First-principles data

AlGa3As3Sb (space group P3m1), +2.4% (10-10) biaxial strain | GFN1-xTB (tight binding) | energy difference ΔE with respect to the unstrained lattice: 9.186 meV per atom | average of the two in-plane principal stresses (tension taken as positive): 2.477 GPa
gamma-Co2SiO4, at p = 4 GPa | PBE | calculated band gap: 0.0 eV
PtNi3SiGe3 (space group Pm) | r2SCAN (remark: doubtful: it includes the strain energy of another functional's geometry) | formation energy: -0.4 eV/atom
SnSi7 (space group R3m) | PBEsol | volume: 22 A^3/atom
W2Hf2CaS6 (space group P4/mmm), at p = 5 GPa | PW91 | DOS near EF (about ±0.4 eV): 0.337 states/eV per atom
Co4Ru2MoW (space group Amm2), +1% (001) biaxial strain | PET-OMat-S (machine-learned potential) | energy difference ΔE with respect to the unstrained lattice: 3.947 meV per atom | average of the two in-plane principal stresses (tension taken as positive): 4.967 GPa
Ge5Si (space group P3m1), at p = 0.5 GPa | PBEsol (remark: without LO-TO splitting) | highest-frequency Γ mode without LO–TO splitting: 395 1/cm
CoSr2TeO6 (space group I4/m) | r2SCAN | net magnetization: 0.3 μB/atom
ordered Sn0.4Ge0.6Te (space group Cm), +0.8% (001) biaxial strain | PBE | volume: 30 A^3/atom
Al3GaZn2O8 (space group R-3m), lattice fixed to that of Zn2InAl3O8 | WC (remark: doubtful) | hole effective mass mh* harmonically averaged over directions: 0.783 m₀
MnS (space group I-4m2), -2% (001) biaxial strain | HSE06 | calculated band gap: 3.2 eV
CrAgRb2F6 (space group Fm-3m), -1% uniaxial strain parallel to [110] | PBE | net magnetization: 0.3 μB/atom
rutile GeO2 | PBEsol+D3(BJ) | second-order elastic constant C33: 497.6 GPa | second-order elastic constant C44: 133.1 GPa | Poisson's ratio (Voigt–Reuss–Hill average): 0.360 | longitudinal wave speed cL in a polycrystal: 7.029 km s⁻¹ | vt (polycrystal): 3.287 km s⁻¹ | elastic-constant Debye temperature TD: 519.2 K [observed: C33 599.4 GPa (single crystal, ultrasonics), C44 161.5 GPa (single crystal, ultrasonics), Poisson's ratio 0.26 (tetragonal, isotropic average), longitudinal speed of sound 8.56 km/s (rutile, 293 K, Hill average of single-crystal elastic constants, ultrasonic pulse), transverse speed of sound 4.902 km/s (rutile, 293 K, Hill average of single-crystal elastic constants, ultrasonic pulse), Debye temperature 870 K (tetragonal)]
fluorite-type NiSi2 | WC | DOS near EF (about ±0.2 eV): 0.297 states/eV per atom | average Fermi velocity: 6.676 10⁵ m/s
W3MoGeSi7 (space group Pm) | LDA (VWN) | DOS near EF (about ±0.4 eV): 0.144 states/eV per atom
BaAlSn (space group P-6m2), on the lattice of BaAlGe | rSCAN | DOS near EF (about ±0.2 eV): 0.435 states/eV per atom | average Fermi velocity: 5.350 10⁵ m/s
PbSiC2 (space group P3m1) | GW (G0W0@PBE) | calculated minimum direct band gap: 0.946 eV
m-ZrO2, -1% (001) biaxial strain | PBE (remark: doubtful) | hole effective mass mh* harmonically averaged over directions: 2.748 m₀
TiCr2S4 (space group C2/m) | PBEsol | shortest S–X distance (X in the first shell): 2.324 Å | maximum distance from S to its first-shell neighbors: 2.455 Å
zinc-blende Si0.5Ge0.5 | PBEsol (remark: doubtful: it includes the strain energy of another functional's geometry) | energy per atom referenced to the R-3m structure: 2.04 meV per atom
PtHfS4 (space group P2/m), -1% (100) biaxial strain | PBE+D3(BJ) | volume: 20 A^3/atom
SnTiCo (space group P6_3/mmc) | PET-OMat-S (machine-learned potential) (remark: without LO-TO splitting) | highest-frequency Γ mode without LO–TO splitting: 293 1/cm
CsTeSeO6 (space group Imma) | rev-vdW-DF2 (remark: doubtful: it includes the strain energy of another functional's geometry) | formation energy: -1.1 eV/atom
Nb2Ta2AsP3 (space group Cm) | optB88-vdW | volume: 17 A^3/atom